{"formula": "PtIrSiPS2", "sg": "P21", "case": "temperature: 300", "xc": "Boltzmann equation in PET-MAD, on a structure that the potential relaxed and DFT didn't", "mean lattice thermal conductivity at 300 K by the Boltzmann equation in a learned potential [W/(m K)]": 38.58, "lattice thermal conductivity in its best direction at 300 K by the Boltzmann equation in a learned potential [W/(m K)]": 39.21, "lattice thermal conductivity in its worst direction at 300 K by the Boltzmann equation in a learned potential [W/(m K)]": 37.78, "ratio of the best direction's lattice thermal conductivity to the worst's at 300 K by the Boltzmann equation in a learned potential": 1.04, "mean lattice thermal conductivity with one isotope of each element at 300 K by the Boltzmann equation in a learned potential [W/(m K)]": 39.33, "mean width of the phonons, as a share of their frequency, at 300 K by the Boltzmann equation in a learned potential [%]": 0.29}
{"formula": "cubic ordered Mg₀.₂₅Zn₀.₇₅S", "sg": "P-43m", "case": "temperature: 300", "xc": "Boltzmann equation in PET-MAD, on a structure that the potential relaxed and DFT didn't", "mean lattice thermal conductivity at 300 K by the Boltzmann equation in a learned potential [W/(m K)]": 21.40, "lattice thermal conductivity in its best direction at 300 K by the Boltzmann equation in a learned potential [W/(m K)]": 21.40, "lattice thermal conductivity in its worst direction at 300 K by the Boltzmann equation in a learned potential [W/(m K)]": 21.40, "ratio of the best direction's lattice thermal conductivity to the worst's at 300 K by the Boltzmann equation in a learned potential": 1.00, "mean lattice thermal conductivity with one isotope of each element at 300 K by the Boltzmann equation in a learned potential [W/(m K)]": 22.45, "mean width of the phonons, as a share of their frequency, at 300 K by the Boltzmann equation in a learned potential [%]": 1.17}
{"formula": "rhombohedral AlLiO₂", "sg": "R-3m", "case": "temperature: 300", "xc": "Boltzmann equation in PET-MAD, on a structure that the potential relaxed and DFT didn't", "mean lattice thermal conductivity at 300 K by the Boltzmann equation in a learned potential [W/(m K)]": 23.49, "lattice thermal conductivity in its best direction at 300 K by the Boltzmann equation in a learned potential [W/(m K)]": 29.97, "lattice thermal conductivity in its worst direction at 300 K by the Boltzmann equation in a learned potential [W/(m K)]": 10.53, "ratio of the best direction's lattice thermal conductivity to the worst's at 300 K by the Boltzmann equation in a learned potential": 2.85, "mean lattice thermal conductivity with one isotope of each element at 300 K by the Boltzmann equation in a learned potential [W/(m K)]": 24.48, "mean width of the phonons, as a share of their frequency, at 300 K by the Boltzmann equation in a learned potential [%]": 1.45, "expt.": "AlLiO2 (P41212): thermal conductivity = 13.5 W/(m K) (300 K, experimental value quoted from Ortiz et al.)"}
{"formula": "cubic Sm₂O₃", "sg": "Ia-3", "case": "temperature: 300", "xc": "Boltzmann equation in PET-OMat, on a structure that the potential relaxed and DFT didn't", "mean lattice thermal conductivity at 300 K by the Boltzmann equation in a learned potential [W/(m K)]": 8.95, "lattice thermal conductivity in its best direction at 300 K by the Boltzmann equation in a learned potential [W/(m K)]": 8.95, "lattice thermal conductivity in its worst direction at 300 K by the Boltzmann equation in a learned potential [W/(m K)]": 8.95, "ratio of the best direction's lattice thermal conductivity to the worst's at 300 K by the Boltzmann equation in a learned potential": 1.00, "mean lattice thermal conductivity with one isotope of each element at 300 K by the Boltzmann equation in a learned potential [W/(m K)]": 9.09, "mean width of the phonons, as a share of their frequency, at 300 K by the Boltzmann equation in a learned potential [%]": 1.87, "expt.": "thermal conductivity = 2.07 W/(m K) (cubic, Mn2O3 type)"}
{"formula": "monoclinic ordered K₁.₅Na₀.₅CaSiS₄", "sg": "P2", "case": "temperature: 300", "xc": "Boltzmann equation in PET-MAD, on a structure that the potential relaxed and DFT didn't", "mean lattice thermal conductivity at 300 K by the Boltzmann equation in a learned potential [W/(m K)]": 0.90, "lattice thermal conductivity in its best direction at 300 K by the Boltzmann equation in a learned potential [W/(m K)]": 1.22, "lattice thermal conductivity in its worst direction at 300 K by the Boltzmann equation in a learned potential [W/(m K)]": 0.50, "ratio of the best direction's lattice thermal conductivity to the worst's at 300 K by the Boltzmann equation in a learned potential": 2.42, "mean lattice thermal conductivity with one isotope of each element at 300 K by the Boltzmann equation in a learned potential [W/(m K)]": 0.92, "mean width of the phonons, as a share of their frequency, at 300 K by the Boltzmann equation in a learned potential [%]": 4.13}
{"formula": "tetragonal SnAl₂ZnN₄", "sg": "P-42m", "case": "temperature: 300, grain: 20", "xc": "Boltzmann equation in PET-MAD, on a structure that the potential relaxed and DFT didn't", "mean lattice thermal conductivity at 300 K by the Boltzmann equation in a learned potential [W/(m K)]": 76.85, "lattice thermal conductivity in its best direction at 300 K by the Boltzmann equation in a learned potential [W/(m K)]": 82.22, "lattice thermal conductivity in its worst direction at 300 K by the Boltzmann equation in a learned potential [W/(m K)]": 66.11, "ratio of the best direction's lattice thermal conductivity to the worst's at 300 K by the Boltzmann equation in a learned potential": 1.24, "mean lattice thermal conductivity with one isotope of each element at 300 K by the Boltzmann equation in a learned potential [W/(m K)]": 85.52, "mean width of the phonons, as a share of their frequency, at 300 K by the Boltzmann equation in a learned potential [%]": 0.48}
{"formula": "trigonal SnGeSi₄", "sg": "P-3m1", "case": "temperature: 300", "xc": "Boltzmann equation in PET-MAD, on a structure that the potential relaxed and DFT didn't", "mean lattice thermal conductivity at 300 K by the Boltzmann equation in a learned potential [W/(m K)]": 32.27, "lattice thermal conductivity in its best direction at 300 K by the Boltzmann equation in a learned potential [W/(m K)]": 40.99, "lattice thermal conductivity in its worst direction at 300 K by the Boltzmann equation in a learned potential [W/(m K)]": 14.83, "ratio of the best direction's lattice thermal conductivity to the worst's at 300 K by the Boltzmann equation in a learned potential": 2.76, "mean lattice thermal conductivity with one isotope of each element at 300 K by the Boltzmann equation in a learned potential [W/(m K)]": 35.40, "mean width of the phonons, as a share of their frequency, at 300 K by the Boltzmann equation in a learned potential [%]": 0.36}
{"formula": "CuHg2GaTe4", "sg": "I-42m", "case": "temperature: 300", "xc": "Boltzmann equation in PET-MAD, on a structure that the potential relaxed and DFT didn't", "mean lattice thermal conductivity at 300 K by the Boltzmann equation in a learned potential [W/(m K)]": 1.43, "lattice thermal conductivity in its best direction at 300 K by the Boltzmann equation in a learned potential [W/(m K)]": 1.62, "lattice thermal conductivity in its worst direction at 300 K by the Boltzmann equation in a learned potential [W/(m K)]": 1.05, "ratio of the best direction's lattice thermal conductivity to the worst's at 300 K by the Boltzmann equation in a learned potential": 1.54, "mean lattice thermal conductivity with one isotope of each element at 300 K by the Boltzmann equation in a learned potential [W/(m K)]": 1.44, "mean width of the phonons, as a share of their frequency, at 300 K by the Boltzmann equation in a learned potential [%]": 4.12}
{"formula": "cubic MgO", "sg": "Fm-3m", "case": "temperature: 300, grain: 20", "xc": "Boltzmann equation in PET-OMat, on a structure that the potential relaxed and DFT didn't", "mean lattice thermal conductivity at 300 K by the Boltzmann equation in a learned potential [W/(m K)]": 44.43, "lattice thermal conductivity in its best direction at 300 K by the Boltzmann equation in a learned potential [W/(m K)]": 44.43, "lattice thermal conductivity in its worst direction at 300 K by the Boltzmann equation in a learned potential [W/(m K)]": 44.43, "ratio of the best direction's lattice thermal conductivity to the worst's at 300 K by the Boltzmann equation in a learned potential": 1.00, "mean lattice thermal conductivity with one isotope of each element at 300 K by the Boltzmann equation in a learned potential [W/(m K)]": 49.02, "mean width of the phonons, as a share of their frequency, at 300 K by the Boltzmann equation in a learned potential [%]": 0.94, "expt.": "thermal conductivity = 38 W/(m K) (ceramic, 298 K)"}
{"formula": "tetragonal WIn₂O₆", "sg": "P4₂/mnm", "case": "temperature: 300", "xc": "Boltzmann equation in PET-MAD, on a structure that the potential relaxed and DFT didn't", "mean lattice thermal conductivity at 300 K by the Boltzmann equation in a learned potential [W/(m K)]": 12.13, "lattice thermal conductivity in its best direction at 300 K by the Boltzmann equation in a learned potential [W/(m K)]": 12.64, "lattice thermal conductivity in its worst direction at 300 K by the Boltzmann equation in a learned potential [W/(m K)]": 11.11, "ratio of the best direction's lattice thermal conductivity to the worst's at 300 K by the Boltzmann equation in a learned potential": 1.14, "mean lattice thermal conductivity with one isotope of each element at 300 K by the Boltzmann equation in a learned potential [W/(m K)]": 12.16, "mean width of the phonons, as a share of their frequency, at 300 K by the Boltzmann equation in a learned potential [%]": 1.98}
{"formula": "monoclinic AlGaO₃", "sg": "C2/m", "case": "temperature: 300", "xc": "Boltzmann equation in PET-MAD, on a structure that the potential relaxed and DFT didn't", "mean lattice thermal conductivity at 300 K by the Boltzmann equation in a learned potential [W/(m K)]": 25.05, "lattice thermal conductivity in its best direction at 300 K by the Boltzmann equation in a learned potential [W/(m K)]": 33.83, "lattice thermal conductivity in its worst direction at 300 K by the Boltzmann equation in a learned potential [W/(m K)]": 18.25, "ratio of the best direction's lattice thermal conductivity to the worst's at 300 K by the Boltzmann equation in a learned potential": 1.85, "mean lattice thermal conductivity with one isotope of each element at 300 K by the Boltzmann equation in a learned potential [W/(m K)]": 25.41, "mean width of the phonons, as a share of their frequency, at 300 K by the Boltzmann equation in a learned potential [%]": 0.95}
{"formula": "trigonal Ta₆Mg₃O₁₁", "sg": "P-3m1", "case": "temperature: 300", "xc": "Boltzmann equation in PET-MAD, on a structure that the potential relaxed and DFT didn't", "mean lattice thermal conductivity at 300 K by the Boltzmann equation in a learned potential [W/(m K)]": 10.92, "lattice thermal conductivity in its best direction at 300 K by the Boltzmann equation in a learned potential [W/(m K)]": 11.64, "lattice thermal conductivity in its worst direction at 300 K by the Boltzmann equation in a learned potential [W/(m K)]": 9.48, "ratio of the best direction's lattice thermal conductivity to the worst's at 300 K by the Boltzmann equation in a learned potential": 1.23, "mean lattice thermal conductivity with one isotope of each element at 300 K by the Boltzmann equation in a learned potential [W/(m K)]": 11.09, "mean width of the phonons, as a share of their frequency, at 300 K by the Boltzmann equation in a learned potential [%]": 0.87}